DFT results

formula, symmetry, system, functional, calculated band gap Eg [eV], measured
In4TeSe2S, "Cm, No. 8", -, HSE06+D3(BJ), 1.12, -
LaPt4Al3, "R-3m, No. 166", -, hybrid DFT (HSE06), 0.00, -
CdPb2S3, "Immm, No. 71", -, CAM-B3LYP, 3.57, -
RbAgSe, "P6_3/mmc, No. 194", on the lattice of RbAgS, hybrid DFT (HSE06), 1.13, -
Sc2GaN3, P-3m1, "+1% biaxial strain in the (0001) plane, other dimensions held", PBE0-1/3, 3.21, -
NbO-type WN, -, -1% biaxial strain in the (001) plane, hybrid DFT (HSE06), 0.00, -
Ta2W4Mo, "R-3m, No. 166", -, DFT (LDA), 0.00, -
Ag2Cu4AsPS8, "Pm, No. 6", -, r²SCAN0, 2.75, -
Ag3Tl2BiO6, "C2/m, No. 12", +1.6% biaxial strain in the (100) plane, PBE0-1/3+SOC, 3.37, -
CdZn7Te8, P3m1, -, hybrid DFT (HSE06), 1.92, -
LiNb3O8, "Cm, No. 8", at 2 GPa, v2-sregTM, 2.53, "LiNb3O8 (P21/c) at ambient pressure: band gap 3.76 eV (powder, diffuse reflectance)"
YScS2, "P4/mmm, No. 123", -, mBEEF, 0.00, -
In3Al2AsN2P2, "Cm, No. 8", -, optB86b-vdW, 0.00, -
MnSnS4, P2/m, +3% shear strain between [010] and [001], MS-PBEl, 0.00, -
Ag2Hg2P2Se3S5, P1, -, hybrid DFT (HSE06), 2.19, -
Mg2SeTe, "P3m1, No. 156", -, DFT (LDA), 1.67, -